First-principles data

HSE06 gives CsRbAuSb [P21/m] a computed minimum direct band gap of 1.50 eV, a computed Eg^SOC of 1.44 eV and a computed spin-orbit-corrected direct band-gap energy of 1.45 eV. HSE06 predicts that C32H36AsClNO4Rh [No. 1] has a computed minimum direct band gap of 4.05 eV and a computed Eg^SOC of 4.03 eV. r2SCAN gives Ba5Si2N6 [No. 12] a computed minimum direct band gap of 1.43 eV. r²SCAN+rVV10 gives La2SnTe4 [C2/m] a computed minimum direct band gap of 1.23 eV and a computed Eg^SOC of 0.86 eV. HSE06 predicts that C10H12N4O3 [No. 4] has a computed minimum direct band gap of 4.15 eV and a computed Eg^SOC of 4.15 eV. HSE06 gives Pu2P3N7 [No. 18] a computed minimum direct band gap of 2.79 eV. HSE06 predicts that Tl2TiF6 [P-3m1] has a computed minimum direct band gap of 5.23 eV, a computed Eg^SOC of 5.10 eV and a computed spin-orbit-corrected direct band-gap energy of 5.22 eV. HSE06 predicts that the sodium hydride NaH [No. 221] has a computed minimum direct band gap of 5.72 eV and a computed Eg^SOC of 1.88 eV. HSE06 predicts that RbNdSiC4N8 [No. 82] (remark: 4f levels left out) has a computed minimum direct band gap of 5.55 eV. HSE06 gives C12H16Br2CuN4O4 [P21/c] a computed minimum direct band gap of 3.98 eV. HSE06 predicts that Na3Ca2SbS6 [C2/m] has a computed minimum direct band gap of 1.94 eV, a computed Eg^SOC of 1.90 eV and a computed spin-orbit-corrected direct band-gap energy of 1.90 eV. HSE06 gives Mn4GeS8 [F222] a computed minimum direct band gap of 1.11 eV. HSE06 gives Pu2ICl3 [No. 12] a computed minimum direct band gap of 0.79 eV. HSE06 predicts that the chromium protactinium osmium oxide CrPaOsO6 [No. 163] has a computed minimum direct band gap of 1.29 eV. HSE06 gives CoSi3P3 [No. 4] a computed minimum direct band gap of 2.07 eV and a computed Eg^SOC of 1.88 eV. When it is measured, the smallest direct gap is 1.63 eV (powder, diffuse reflectance) and the band gap is 1.46 eV (powder, diffuse reflectance). HSE06 predicts that the potassium thallium manganese bromide KTl2MnBr6 [No. 2] has a computed minimum direct band gap of 1.04 eV and a computed Eg^SOC of 0.92 eV.